Compound & Symmetry & System & experimental value & Theory & Remark & Result \\
\hline
SnSi₅C₆ & #21 & - & - & GFN1-xTB (tight binding) & - & directionally averaged hole effective mass (harmonic mean) 0.799 m₀; VRH shear modulus G 122.7 GPa; Young's modulus (Voigt–Reuss–Hill average) 304.4 GPa; ν_VRH 0.240; empirically predicted hardness H_V 18.53 GPa \\
Sn₂ZnBeAs₄ & #82 & - & - & HSE & - & ΔE_f -0.26 eV atom⁻¹ \\
Mo₃Co & #71 & uniaxially strained by -0.5% along [001] & - & r²SCAN & - & mean atomic volume 14.7 Å3/atom \\
V₂CGe & #166 & - & - & SG4 & - & ΔE_f -0.52 eV atom⁻¹ \\
RbKMg2Sb2 & P4mm & - & - & MACE-MPA-0 (machine-learned potential) & without LO-TO splitting & top zone-centre optical mode 227 cm⁻¹ \\
MnSi₂ & #123 & - & - & HSE & - & calculated bandgap energy 0.00 eV \\
ordered InP₀.₇₅As₀.₂₅ & #215 & lattice fixed to that of In₄P₃Sb & - & HSE & - & calculated bandgap energy 0.81 eV \\
C54 TiGe2 & Fddd & -0.5% biaxial strain in the (001) plane & - & MS-PBEl & - & density of electronic states g(E) within roughly 0.2 eV on either side of the Fermi level 0.350 states/eV per atom; energy difference ΔE with respect to the unstrained lattice 0.751 meV per atom; direction-averaged in-plane stress σ_ip (positive for tension) -1.381 GPa \\
ordered ZrIn₀.₅Al₀.₅ & #123 & - & - & PET-OMAD-S (machine-learned potential) & - & bulk modulus B 103 GPa \\
Zn₂Cu₃Y & #65 & - & - & SCAN & doubtful: it includes the strain energy of another functional's geometry & ΔE_f -0.33 eV atom⁻¹ \\
CdTa₂Cl₆ & #12 & - & - & HISS & - & calculated bandgap energy 0.00 eV \\
Mn₂V & #139 & - & - & optB88-vdW & - & lowest zone-center optical phonon frequency (negative if imaginary) 160.8 cm⁻¹ \\
In₂CS & #115 & - & - & r²SCAN & - & calculated minimum direct energy gap 0.706 eV \\
VAg3 & Pm-3m & - & - & SevenNet-l3i5 (machine-learned potential) & - & bulk modulus B 92 GPa \\
ReSSe & #12 & - & ReSSe (alloy, P-1): optical gap 1.39 eV (exciton peak in optical absorption) & rVV10 & - & calculated bandgap energy 0.00 eV \\
Ga₂Ca₃P₄ & #15 & - & - & r²SCAN+SOC & - & ΔE_f -1.05 eV atom⁻¹ \\
Ni₃CoTa₂ & #166 & - & - & LDA & doubtful: it includes the strain energy of another functional's geometry & enthalpy of mixing ΔH_mix from the Fd3̄m end members TaCo₂ and TaNi₂ -15.29 meV per atom \\
Al₄CN₂O & #121 & - & - & r²SCAN & - & mean atomic volume 10.8 Å3/atom \\
PtCoSe₄ & #10 & uniaxially strained by +1.5% along [010] & - & rVV10 & without LO-TO splitting & top zone-centre optical mode 253 cm⁻¹ \\
WMo & R3 & - & - & GGA-PBEsol & - & mean atomic volume 15.8 Å3/atom \\
Au₂Pd₃Zr & #65 & under biaxial strain of +2% in the (001) plane & - & r²SCAN & without LO-TO splitting & top zone-centre optical mode 189 cm⁻¹ \\
Ca2ZnGa & Fm-3m & - & - & GGA-PBEsol & - & mean atomic volume 23.5 Å3/atom \\
Hf₂GeSiO₈ & #12 & - & - & r²SCAN & - & mean atomic volume 10.5 Å3/atom \\
Cr₃Si & #223 & under biaxial strain of -3.6% in the (110) plane, other dimensions fixed & unstrained Cr3Si (A15, Pm-3n): band gap 0 eV (metallic, no gap) & rSCAN & - & calculated bandgap energy 0.00 eV \\